Computed values

AM05 run on ZrPt5As [P4/mmm] finished: electronic density of states near the Fermi level (within about 0.2 eV) = 0.392 states/eV per atom
DFT-r2SCAN run on TaMoZnPt [Pmmm] finished: volumetric mass density = 14.46 g/cm³, average distance from each atom to its closest neighbor = 2.687 Å, cell parameter a = 3.408 Å, b lattice parameter = 4.154 Å, c-axis lattice parameter = 4.358 Å, mean bond length between the Zn site and its 12 nearest neighbours = 2.821 Å
DFT-PBEsol run on BaSrMo2O8 [Pm], -1.6% (100) biaxial strain (remark: without LO-TO splitting) finished: highest phonon wavenumber at q = 0 (without LO–TO splitting) = 913 1/cm [expt.: unstrained BaSrMo2O8 (alloy, I41/a): highest zone-centre phonon 892 cm⁻¹ (FT-Raman)]
PET-OMat-S (machine-learned potential) run on Ag5Cu3 [P4/mmm] (remark: without LO-TO splitting) finished: highest phonon wavenumber at q = 0 (without LO–TO splitting) = 210 1/cm
mBJ run on R-phase bismuth ferrite finished: magnetic moment = 0.00 μB per atom [expt.: BiFeO3 (perovskite): saturation moment per atom 0.01 μB (in a saturating field, 5 K, weak ferromagnetism of canted antiferromagnet, epitaxial film, SQUID magnetometry)]
MACE-MPA-0 (machine-learned potential) run on Ni7Ag [Fm-3m] finished: isotropic aggregate VP = 5.645 km/s, polycrystalline transverse sound velocity = 2.943 km/s, θD^el = 431.1 K
PET-OMAD-S (machine-learned potential) run on LaPt2As2 [I4/mmm] (remark: without LO-TO splitting) finished: highest phonon wavenumber at q = 0 (without LO–TO splitting) = 217 1/cm
DFT-r2SCAN run on Ba2CaWO6 [C2/m] (remark: without LO-TO splitting) finished: highest phonon wavenumber at q = 0 (without LO–TO splitting) = 830 1/cm [expt.: Ba2CaWO6 (I4/m): highest zone-centre phonon 834 cm⁻¹ (powder, Raman)]